DFT results

Crystal, Symmetry, Case, Functional, Remark, Result, observed
Ba3Pd3Zn3Ga2Si, Cm, -, DFT-PBEsol, -, cell volume per atom 23.5 Å3/atom, -
Ca6S5Se, C2/m, under 4 GPa pressure, DFT-r2SCAN, -, d_max from Se to its first coordination shell 2.858 Å; volume change -5.747 %, -
SO3, P21/c, ε_biax = +0.75% in the (001) plane, rVV10, -, cell volume per atom 13.4 Å3/atom, unstrained SO3 (P21/c): volume = 13.78 Å³/atom (diffraction)
zinc-blende AlN, -, "ε_[110] = -1%, uniaxial", DFT-PBEsol, without LO-TO splitting, ω_max(Γ) 660 cm^-1, "AlN (F-43m): highest zone-centre phonon = 646 cm⁻¹ (film, infrared spectroscopic ellipsometry)"